Simulation summary

| compound | symmetry | system | experiment | theory | remark | result |
|---|---|---|---|---|---|---|
| orthorhombic Br2 Cr2 I1 P1 | Pmm2 | ferromagnetic (010) sheets with alternating magnetization | - | rev-vdW-DF2 | - | density 4.907 g/cm^3; average nearest-neighbour interatomic distance 2.492 Å |
| hexagonal Ge1 N2 Zn1 | P6̄m2 | - | - | PBE+D3(BJ) | - | min. optical phonon freq. at Γ (imag. as negative) -222.5 cm⁻¹ |
| Ti4HfCN4 | R3m | - | - | GFN1-xTB (tight binding) | - | volume 9.6 Å3/atom |
| monoclinic Bi1 O4 Ta1 | C2/c | - | Bi1 O4 Ta1 (phase not stated): density 9.149 g/cm³ (from XRD lattice parameters) | PBEsol | - | density 9.613 g/cm^3; average nearest-neighbour interatomic distance 1.999 Å; lattice parameter a 7.081 Å; b-axis length 11.17 Å; lattice constant c 5.048 Å; β (conventional cell) 128.2 deg |
| monoclinic Mo2 W1 | C2/m | +1% (001) biaxial strain | - | EAM (force field) | - | volume 16.0 Å3/atom |
| orthorhombic Ba3 O9 Ti2 Zr1 | Cmm2 | -0.8% (100) biaxial strain | - | PBEsol | - | strain energy 1.760 meV/atom; average in-plane stress (tensile positive) -2.355 GPa |
| Fe4CoO5 | I4/mmm | +4.5% shear strain between [110] and [001] | - | PBEsol | - | computed energy gap 0.00 eV |
| MnS | Cmc21 | -2.25% uniaxial strain along [100] | - | PBE | - | distance from S to its farthest first-shell neighbor 2.375 Å; mean transverse normal strain 0.731 % |
| orthorhombic Au1 B1 Ni1 | Pmn2₁ | - | - | PBEsol | - | formation energy 0.13 eV/atom |
| 4H-SnS2 | P63mc | - | SnS2 (CdI2 type (C6), P-3m1): smallest direct gap 2.88 eV (direct transition, optical absorption) | GW (G0W0@PBE) | - | computed smallest valence-to-conduction band gap at the same k-point 2.260 eV |
| α-Sn | Fd3̄m | - | volume 34.19 Å³/atom (diffraction) | LDA | - | volume 34.4 Å3/atom |
| Mg2SSe | R3m | - | - | LDA | - | computed smallest valence-to-conduction band gap at the same k-point 2.667 eV |
| trigonal Mo4 S3 Se4 Te1 | P3m1 | - | - | LDA | doubtful: it includes the strain energy of another functional's geometry | formation energy -0.76 eV/atom |
| tetragonal Ba1 Sb2 V1 | I4/mmm | - | - | LDA | doubtful: it includes the strain energy of another functional's geometry | formation energy -0.44 eV/atom |
| Li2SnF6 | P-31m | +1% uniaxial strain along [11-20], other dimensions held | - | PBE | without LO-TO splitting | maximum zone-center phonon frequency (no LO-TO splitting) 528 cm⁻¹ |
| tetragonal Ag1 Ti2 | I4/mmm | P = 1.5 GPa | - | LDA | - | average DOS within approximately ±0.2 eV of the Fermi level 0.743 states/eV per atom; ⟨v_F⟩ 3.241 10⁵ m/s |
| In2GaAs3 | I-4m2 | +2.4% biaxial strain in the (001) plane | - | PBEsol | - | volume 26.9 Å3/atom |
| monoclinic Ge5 Si3 | Pm | -1% (010) biaxial strain | - | PBE | - | computed energy gap 0.21 eV |
| monoclinic Ag2 Al8 Pt1 Ru1 | C2 | - | - | PBE | - | density 6.012 g/cm^3; average nearest-neighbour interatomic distance 2.633 Å; lattice parameter a 8.445 Å; b-axis length 5.790 Å; lattice constant c 8.369 Å; β (conventional cell) 100.7 deg |
| θ-TaN | P6̄m2 | +1.6% strain applied along the [11̄00] axis | - | MACE-MPA-0 (machine-learned potential) | - | min. optical phonon freq. at Γ (imag. as negative) 414.6 cm⁻¹ |
| YSc2Ga2N5 | R-3m | - | - | PBE | - | computed smallest valence-to-conduction band gap at the same k-point 1.584 eV |
| rhombohedral Mg1 Os2 Sc1 Y4 | R3̄m | - | - | PBEsol | - | average DOS within approximately ±0.2 eV of the Fermi level 0.850 states/eV per atom |
| β-InSe | - | - | band gap 1.34 eV (as the energy of the lowest free exciton, at 17 K, by optical absorption, on a single crystal) | PBE+D3 | - | computed energy gap 0.21 eV |
| LiInBr2I2 | P2/m | +1% biaxial strain in the (100) plane | - | PET-OMAD-S+D3(BJ) (machine-learned potential) | - | strain energy 0.876 meV/atom; average in-plane stress (tensile positive) 0.492 GPa |